DFT results

Na2BeH4 (P-3m1)
functional: DFT-r2SCAN
volume per atom: 11 Å³ per atom

α-zirconium nitride bromide
functional: r2SCAN+D3
volume per atom: 22 Å³ per atom
experimental value: volume 21.37 Å³/atom (diffraction)

ScMoC2 (P-6m2)
functional: DFT-r2SCAN
volume per atom: 11 Å³ per atom

V2F7 (P21/c)
functional: r2SCAN+U+rVV10
volume per atom: 13 Å³ per atom